Computed values

Within PBEsol, In₂GaP₃(010) [Imm2] (12.1 Å slab) is found to have an ionization energy of 5.08 eV.
The (001) surface of ZrTiO4 [P2/c] (12.7 Å film) was studied in HSE06, where its ionization energy equals 7.06 eV.
Rb₄HCl₃(110) [P4/mmm] (6.5 Å slab) was studied in PBEsol, where its ionization energy equals 3.96 eV.
Within HSE06@PBE, the (001) surface of rock-salt PbSe [Fm-3m] (15.3 Å film) is found to have an ionization energy of 4.63 eV.
ScInO₃(10-11) [R-3] (13.2 Å slab) was studied in PBEsol, where its ionization energy equals 6.10 eV.
Within PBEsol, the (11-20) surface of GaAlO3 [R-3] (7.4 Å film) is found to have an ionization energy of 7.07 eV.
c-BN(110) (7.7 Å slab) was studied in PBEsol, where its ionization energy equals 6.62 eV.
Within r2SCAN, Na₂Be₂O₃(001) [P2₁/c] (7.4 Å slab) is found to have an ionization energy of 4.85 eV.
Within HSE06@PBE, a sheet of 3R-WS2 [R3m] (4 layers) (remark: doubtful) is found to have an ionization energy of 5.09 eV. As measured, WS2 (R3m) has an ionisation energy of 5.74 eV (film, 1 layer).
Ge₄Si(100) [C2/m] (H-capped slab of thickness 11.4 Å) was studied in LDA (remark: doubtful: the cell's symmetry or starting geometry may have kept it from a lower structure), where its ionization energy equals 4.67 eV.
alpha-quartz GeO₂(0001) (11.4 Å slab) was studied in PBE, where its ionization energy equals 8.33 eV.
Within PBE+D3(BJ), Ga₃Al₂As₃Sb₂(11-20) [R3m] (4.1 Å slab) is found to have an ionization energy of 5.07 eV.
GeSi₅(100) [I-4m2] (H-capped slab of thickness 5.8 Å) was studied in WC, where its ionization energy equals 4.78 eV.
Li₅NCl₂(11-20) [R-3m] (9.0 Å slab) was studied in HSE06, where its ionization energy equals 4.13 eV.
Within r²SCAN+rVV10, a sheet of InTe [R3m] (1 layer) is found to have an ionization energy of 5.74 eV.
4H-ZnS(10-10) (6.7 Å slab) was studied in PBE, where its ionization energy equals 5.95 eV. Experimentally, ZnS (phase not stated) has an ionisation energy of 7.5 eV.
Within r2SCAN, BaZnF₄(110) [Cmc2₁] (8.0 Å slab) is found to have an ionization energy of 6.42 eV.
A nanosheet of SnSe₂ was studied in HSE06, where its ionization energy equals 6.46 eV.
Within PBE, GaAl₂PAs₂(100) [I-4m2] (6.0 Å slab) is found to have an ionization energy of 5.28 eV.
Within HSE03, Ti substituting for Sb (6-fold site) in a sheet of Bi2Sb2S3Te3 (1 in 4) (remark: doubtful) is found to have an ionization energy of 5.82 eV.
Within LDA, neutral antisite aluminum on the chlorine sublattice in a sheet of AlCl₃ (supercell size: 32 atoms) (remark: doubtful) is found to have an ionization energy of 5.28 eV.
C(10-11) [R-3] (H-capped slab of thickness 10.3 Å) was studied in PBE, where its ionization energy equals 3.99 eV.
Within LDA, monoclinic ZrO₂(010) [P2₁/c] (5.2 Å slab) is found to have an ionization energy of 4.05 eV.
ZrGeO₄(010) [Cmmm] (13.4 Å slab) was studied in PBE, where its ionization energy equals 7.43 eV.
Within HSE06@PBE, a nanosheet of BiTeCl [P6₃mc] (3-layer stack) (remark: doubtful) is found to have an ionization energy of 7.14 eV.
Within HSE06@PBE, A-type Y₂O₃(11-20) (11.0 Å slab) is found to have an ionization energy of 5.54 eV.
GaAlS₃(001) [C2/m] (6.9 Å slab) was studied in HSE06@PBE, where its ionization energy equals 7.34 eV.
GeSiO₄(100) [Pmn2₁] (7.0 Å slab) was studied in PBE0@PBE, where its ionization energy equals 8.73 eV.
Within HSE06@PBE, clinopyroxene MgGeO₃(001) (10.2 Å slab) is found to have an ionization energy of 7.69 eV.
beta-Sn₃N₄(0001) (8.7 Å slab) was studied in r2SCAN, where its ionization energy equals 5.87 eV. As measured, Sn3N4 (Fd-3m) has an ionisation energy of 5.9 eV (film).
Ge(110) (H-capped slab of thickness 10.2 Å) was studied in PBE, where its ionization energy equals 4.42 eV.
Within HSE06, a neutral magnesium vacancy in a sheet of CaMg₂I₆ (supercell size: 27 atoms) (remark: doubtful) is found to have an ionization energy of 6.56 eV.